[HSE06] BaSb2O6 (space group P4/mmm): volume per atom = 13.8 Å³/atom [observed: BaSb2O6 (P-31m): volume = 15.59 Å³/atom (294 K, diffraction)]
[HSE06+D3(BJ)] Ta2Se (space group P4/nmm, No. 129): volume per atom = 17.2 Å³/atom [observed: volume = 18.67 Å³/atom (diffraction)]